Simulation summary

K2AgMg4Ga4NOF24 (space group #6)
functional: r²SCAN
compression modulus: 50 GPa

Fe2SBr2 (space group #11)
functional: r2SCAN+rVV10
atomic volume: 22.8 Å³/atom

Li2HgTe2 (space group #122)
functional: r2SCAN+rVV10
formation energy per atom: -0.67 eV atom⁻¹

In4W8O27 (space group Cmm2), (201) surface
functional: r²SCAN
surface formation energy: 0.63 J m-2

CaAgSb (space group #62)
functional: r2SCAN+rVV10
atomic volume: 24.6 Å³/atom
measured: volume = 24.75 Å³/atom (diffraction)

rutile iron dioxide
functional: r²SCAN
formation energy per atom: -1.41 eV atom⁻¹

iron ditelluride (space group #12), (60-1) surface
functional: r2SCAN+rVV10
surface formation energy: 0.37 J m-2

Sr2AlRuO6 (space group #225)
functional: HSE
calculated Eg (direct): 2.10 eV

AlWO4 (space group P-1)
functional: GW (G0W0 from r2SCAN)
calculated band gap: 2.09 eV

GaNb3N6 (space group #36)
functional: r²SCAN
calculated Eg (direct): 1.18 eV

YBiIn2O6 (space group #139)
functional: r2SCAN+rVV10
crystal density: 8.10 g/cm^3
energy above the convex hull of competing phases: 283 meV/atom
cohesive energy Ec: 4.92 eV atom⁻¹

V3Pd5Cu (space group #44)
functional: r²SCAN
maximum local moment m_max: 1.60 Bohr magnetons
volume magnetization μ0M: 0.00 T
magnitude of the spin polarization at the Fermi level: 0.00 %

YRuO4 (space group #14)
functional: r2SCAN linear response, Monte Carlo
linear-response Néel temperature TN: 229 K

Bi2CuAlS5 (space group Pnma)
functional: r2SCAN+rVV10
formation energy per atom: -0.63 eV atom⁻¹

Sr3CaMn2W2O12 (space group #1)
functional: r2SCAN+U
crystal density: 6.33 g/cm^3
energy above the convex hull of competing phases: 8 meV/atom

Ba2CaRuSb3 (space group Pmmm)
functional: r²SCAN
magnetization M: 0.00 μB per atom

Mn4Ni7Zn (space group #99)
functional: r²SCAN
formation energy per atom: -0.24 eV atom⁻¹

Be7O4N2 (space group #194)
functional: r2SCAN+rVV10
crystal density: 2.89 g/cm^3
energy above the convex hull of competing phases: 44 meV/atom
cohesive energy Ec: 6.01 eV atom⁻¹

RuOI2 (space group #71)
functional: the learned potential PET-MAD, at its own relaxed structure and not DFT's
volume after relaxation with a machine learning potential: 25.49 Å³/atom
formation energy from a machine learning potential at its own optimized geometries: -0.471 eV atom⁻¹
energy relative to competing phases from a machine-learning potential at its own optimized geometries: 43 meV/atom

K2TeSe2 (space group #36)
functional: r2SCAN+rVV10
magnetization M: 0.00 μB per atom

La2Er2Mg2InAl (space group #115)
functional: r²SCAN
crystal density: 6.09 g/cm^3
energy above the convex hull of competing phases: 30 meV/atom
density of states at the Fermi level: 0.64 per eV per atom

CuGe12Si16P3 (space group P1)
functional: GW (G0W0 from r2SCAN)
calculated band gap: 0.62 eV

HgSc5Cr5F30 (space group #38)
functional: r2SCAN+U
crystal density: 3.36 g/cm^3
energy above the convex hull of competing phases: 44 meV/atom

BiCu2O2(PO4) (space group Pnma)
functional: HSE
calculated band gap: 3.67 eV